Computed values

## monoclinic NaSi₆N₄ (space group Cc)
a learned potential, harmonic, on a structure that the potential relaxed and DFT didn't results
lowest Γ-point optical phonon frequency from a machine-learned potential (negative if imaginary): 71 cm⁻¹
maximum phonon frequency at Γ from a machine-learned interatomic potential (no NAC): 1264 cm⁻¹
lowest cell-doubling zone-boundary phonon frequency (MLIP, imaginary modes shown as negative): 34 cm⁻¹
largest imaginary phonon frequency from a machine-learning potential (given as negative, 0 if none): 0 cm⁻¹
maximum phonon frequency (machine-learning potential): 1266 cm⁻¹
first moment of the normalised phonon DOS from a machine-learned potential: 494 cm⁻¹

## rhombohedral Y₃BiO₆ (space group R-3), element: Bi
a learned potential, harmonic, on a structure that the potential relaxed and DFT didn't results
lowest Γ-point optical phonon frequency from a machine-learned potential (negative if imaginary): -31 cm⁻¹
maximum phonon frequency at Γ from a machine-learned interatomic potential (no NAC): 585 cm⁻¹
lowest cell-doubling zone-boundary phonon frequency (MLIP, imaginary modes shown as negative): -51 cm⁻¹
largest imaginary phonon frequency from a machine-learning potential (given as negative, 0 if none): -51 cm⁻¹
maximum phonon frequency (machine-learning potential): 612 cm⁻¹

## monoclinic Na₅WSbSe₈ (space group C2), element: Na
a learned potential, harmonic, on a structure that the potential relaxed and DFT didn't results
lowest Γ-point optical phonon frequency from a machine-learned potential (negative if imaginary): 28 cm⁻¹
maximum phonon frequency at Γ from a machine-learned interatomic potential (no NAC): 317 cm⁻¹
lowest cell-doubling zone-boundary phonon frequency (MLIP, imaginary modes shown as negative): 17 cm⁻¹
largest imaginary phonon frequency from a machine-learning potential (given as negative, 0 if none): 0 cm⁻¹
maximum phonon frequency (machine-learning potential): 319 cm⁻¹
first moment of the normalised phonon DOS from a machine-learned potential: 131 cm⁻¹

## monoclinic Y₅AlSi₆O₂₁ (space group C2)
a learned potential, harmonic, on a structure that the potential relaxed and DFT didn't results
lowest Γ-point optical phonon frequency from a machine-learned potential (negative if imaginary): 66 cm⁻¹
maximum phonon frequency at Γ from a machine-learned interatomic potential (no NAC): 1106 cm⁻¹
lowest cell-doubling zone-boundary phonon frequency (MLIP, imaginary modes shown as negative): 47 cm⁻¹
largest imaginary phonon frequency from a machine-learning potential (given as negative, 0 if none): 0 cm⁻¹
maximum phonon frequency (machine-learning potential): 1152 cm⁻¹
first moment of the normalised phonon DOS from a machine-learned potential: 472 cm⁻¹

## rhombohedral Ag₃Cl₄ (space group R-3m)
a learned potential, harmonic, on a structure that the potential relaxed and DFT didn't results
lowest Γ-point optical phonon frequency from a machine-learned potential (negative if imaginary): -87 cm⁻¹
maximum phonon frequency at Γ from a machine-learned interatomic potential (no NAC): 200 cm⁻¹
lowest cell-doubling zone-boundary phonon frequency (MLIP, imaginary modes shown as negative): -88 cm⁻¹
largest imaginary phonon frequency from a machine-learning potential (given as negative, 0 if none): -92 cm⁻¹
maximum phonon frequency (machine-learning potential): 218 cm⁻¹

## orthorhombic CuNb₇S₁₆ (space group Pmma)
a learned potential, harmonic, on a structure that the potential relaxed and DFT didn't results
lowest Γ-point optical phonon frequency from a machine-learned potential (negative if imaginary): -118 cm⁻¹
maximum phonon frequency at Γ from a machine-learned interatomic potential (no NAC): 408 cm⁻¹
lowest cell-doubling zone-boundary phonon frequency (MLIP, imaginary modes shown as negative): -118 cm⁻¹
largest imaginary phonon frequency from a machine-learning potential (given as negative, 0 if none): -118 cm⁻¹
maximum phonon frequency (machine-learning potential): 408 cm⁻¹

## AuSbF6 (space group P-1)
a learned potential, harmonic, on a structure that the potential relaxed and DFT didn't results
lowest Γ-point optical phonon frequency from a machine-learned potential (negative if imaginary): 46 cm⁻¹
maximum phonon frequency at Γ from a machine-learned interatomic potential (no NAC): 697 cm⁻¹
lowest cell-doubling zone-boundary phonon frequency (MLIP, imaginary modes shown as negative): 9 cm⁻¹
largest imaginary phonon frequency from a machine-learning potential (given as negative, 0 if none): 0 cm⁻¹
maximum phonon frequency (machine-learning potential): 729 cm⁻¹
first moment of the normalised phonon DOS from a machine-learned potential: 286 cm⁻¹

## monoclinic ordered Ge₀.₇₅Si₀.₂₅O₂ (space group P2₁/c)
a learned potential, harmonic, on a structure that the potential relaxed and DFT didn't results
lowest Γ-point optical phonon frequency from a machine-learned potential (negative if imaginary): 157 cm⁻¹
maximum phonon frequency at Γ from a machine-learned interatomic potential (no NAC): 914 cm⁻¹
lowest cell-doubling zone-boundary phonon frequency (MLIP, imaginary modes shown as negative): 90 cm⁻¹
largest imaginary phonon frequency from a machine-learning potential (given as negative, 0 if none): 0 cm⁻¹
maximum phonon frequency (machine-learning potential): 974 cm⁻¹
first moment of the normalised phonon DOS from a machine-learned potential: 503 cm⁻¹

## Sr6Mg8Hg6GeAs14 (space group P-3), element: Ge
a learned potential, harmonic, on a structure that the potential relaxed and DFT didn't results
lowest Γ-point optical phonon frequency from a machine-learned potential (negative if imaginary): -37 cm⁻¹
maximum phonon frequency at Γ from a machine-learned interatomic potential (no NAC): 295 cm⁻¹
lowest cell-doubling zone-boundary phonon frequency (MLIP, imaginary modes shown as negative): -50 cm⁻¹
largest imaginary phonon frequency from a machine-learning potential (given as negative, 0 if none): -50 cm⁻¹
maximum phonon frequency (machine-learning potential): 307 cm⁻¹

## triclinic Ca₁₅Sc(BO₃)(SeO₃)₁₅ (space group P1)
a learned potential, harmonic, on a structure that the potential relaxed and DFT didn't results
lowest Γ-point optical phonon frequency from a machine-learned potential (negative if imaginary): 65 cm⁻¹
maximum phonon frequency at Γ from a machine-learned interatomic potential (no NAC): 1326 cm⁻¹
lowest cell-doubling zone-boundary phonon frequency (MLIP, imaginary modes shown as negative): 36 cm⁻¹
largest imaginary phonon frequency from a machine-learning potential (given as negative, 0 if none): 0 cm⁻¹
maximum phonon frequency (machine-learning potential): 1338 cm⁻¹
first moment of the normalised phonon DOS from a machine-learned potential: 368 cm⁻¹

## monoclinic CaBe₈N₆ (space group C2/m)
a learned potential, harmonic, on a structure that the potential relaxed and DFT didn't results
lowest Γ-point optical phonon frequency from a machine-learned potential (negative if imaginary): 158 cm⁻¹
maximum phonon frequency at Γ from a machine-learned interatomic potential (no NAC): 1079 cm⁻¹
lowest cell-doubling zone-boundary phonon frequency (MLIP, imaginary modes shown as negative): 102 cm⁻¹
largest imaginary phonon frequency from a machine-learning potential (given as negative, 0 if none): 0 cm⁻¹
maximum phonon frequency (machine-learning potential): 1134 cm⁻¹
first moment of the normalised phonon DOS from a machine-learned potential: 588 cm⁻¹

## pyrochlore scandium digermanate
a learned potential, harmonic, on a structure that the potential relaxed and DFT didn't results
lowest Γ-point optical phonon frequency from a machine-learned potential (negative if imaginary): 76 cm⁻¹
maximum phonon frequency at Γ from a machine-learned interatomic potential (no NAC): 867 cm⁻¹
lowest cell-doubling zone-boundary phonon frequency (MLIP, imaginary modes shown as negative): 76 cm⁻¹
largest imaginary phonon frequency from a machine-learning potential (given as negative, 0 if none): 0 cm⁻¹
maximum phonon frequency (machine-learning potential): 898 cm⁻¹
first moment of the normalised phonon DOS from a machine-learned potential: 423 cm⁻¹

## trigonal KSrSc₆Au₈Ge₈ (space group P3)
a learned potential, harmonic, on a structure that the potential relaxed and DFT didn't results
lowest Γ-point optical phonon frequency from a machine-learned potential (negative if imaginary): 16 cm⁻¹
maximum phonon frequency at Γ from a machine-learned interatomic potential (no NAC): 255 cm⁻¹
lowest cell-doubling zone-boundary phonon frequency (MLIP, imaginary modes shown as negative): 13 cm⁻¹
largest imaginary phonon frequency from a machine-learning potential (given as negative, 0 if none): 0 cm⁻¹
maximum phonon frequency (machine-learning potential): 255 cm⁻¹
first moment of the normalised phonon DOS from a machine-learned potential: 143 cm⁻¹

## K2NaRuO5 (space group P31)
a learned potential, harmonic, on a structure that the potential relaxed and DFT didn't results
lowest Γ-point optical phonon frequency from a machine-learned potential (negative if imaginary): 50 cm⁻¹
maximum phonon frequency at Γ from a machine-learned interatomic potential (no NAC): 851 cm⁻¹
lowest cell-doubling zone-boundary phonon frequency (MLIP, imaginary modes shown as negative): 28 cm⁻¹
largest imaginary phonon frequency from a machine-learning potential (given as negative, 0 if none): 0 cm⁻¹
maximum phonon frequency (machine-learning potential): 858 cm⁻¹
first moment of the normalised phonon DOS from a machine-learned potential: 301 cm⁻¹

## cubic NaO (disodium peroxide) (space group Pa-3)
a learned potential, harmonic, on a structure that the potential relaxed and DFT didn't results
lowest Γ-point optical phonon frequency from a machine-learned potential (negative if imaginary): -106 cm⁻¹
maximum phonon frequency at Γ from a machine-learned interatomic potential (no NAC): 863 cm⁻¹
lowest cell-doubling zone-boundary phonon frequency (MLIP, imaginary modes shown as negative): -99 cm⁻¹
largest imaginary phonon frequency from a machine-learning potential (given as negative, 0 if none): -106 cm⁻¹
maximum phonon frequency (machine-learning potential): 863 cm⁻¹
measured: NaO (P-62m): highest zone-centre phonon = 794 cm⁻¹ (powder, Raman)

## monoclinic GdZn₃ON₁₆H₃₂Cl₇ (space group Pm)
a learned potential, harmonic, on a structure that the potential relaxed and DFT didn't results
lowest Γ-point optical phonon frequency from a machine-learned potential (negative if imaginary): -67 cm⁻¹
maximum phonon frequency at Γ from a machine-learned interatomic potential (no NAC): 3529 cm⁻¹
lowest cell-doubling zone-boundary phonon frequency (MLIP, imaginary modes shown as negative): -67 cm⁻¹
largest imaginary phonon frequency from a machine-learning potential (given as negative, 0 if none): -67 cm⁻¹
maximum phonon frequency (machine-learning potential): 3531 cm⁻¹

## cubic K₂BiPaO₆ (space group Fm-3m)
PET-MAD, harmonic, on a structure that the potential relaxed and DFT didn't results
lowest Γ-point optical phonon frequency from a machine-learned potential (negative if imaginary): 38 cm⁻¹
maximum phonon frequency at Γ from a machine-learned interatomic potential (no NAC): 718 cm⁻¹
lowest cell-doubling zone-boundary phonon frequency (MLIP, imaginary modes shown as negative): 49 cm⁻¹
largest imaginary phonon frequency from a machine-learning potential (given as negative, 0 if none): 0 cm⁻¹
maximum phonon frequency (machine-learning potential): 761 cm⁻¹
first moment of the normalised phonon DOS from a machine-learned potential: 268 cm⁻¹

## rhombohedral Ni₃Al₅S (space group R-3m)
a learned potential, harmonic, on a structure that the potential relaxed and DFT didn't results
lowest Γ-point optical phonon frequency from a machine-learned potential (negative if imaginary): 22 cm⁻¹
maximum phonon frequency at Γ from a machine-learned interatomic potential (no NAC): 511 cm⁻¹
lowest cell-doubling zone-boundary phonon frequency (MLIP, imaginary modes shown as negative): -54 cm⁻¹
largest imaginary phonon frequency from a machine-learning potential (given as negative, 0 if none): -54 cm⁻¹
maximum phonon frequency (machine-learning potential): 511 cm⁻¹

## triclinic GdSn₂V₈SbO₂₈ (space group P-1)
a learned potential, harmonic, on a structure that the potential relaxed and DFT didn't results
lowest Γ-point optical phonon frequency from a machine-learned potential (negative if imaginary): -23 cm⁻¹
maximum phonon frequency at Γ from a machine-learned interatomic potential (no NAC): 1073 cm⁻¹
lowest cell-doubling zone-boundary phonon frequency (MLIP, imaginary modes shown as negative): -57 cm⁻¹
largest imaginary phonon frequency from a machine-learning potential (given as negative, 0 if none): -57 cm⁻¹
maximum phonon frequency (machine-learning potential): 1076 cm⁻¹

## tetragonal Ge₃Se₄Br₄ (space group P-4m2)
a learned potential, harmonic, on a structure that the potential relaxed and DFT didn't results
lowest Γ-point optical phonon frequency from a machine-learned potential (negative if imaginary): -6 cm⁻¹
maximum phonon frequency at Γ from a machine-learned interatomic potential (no NAC): 351 cm⁻¹
lowest cell-doubling zone-boundary phonon frequency (MLIP, imaginary modes shown as negative): 7 cm⁻¹
maximum phonon frequency (machine-learning potential): 351 cm⁻¹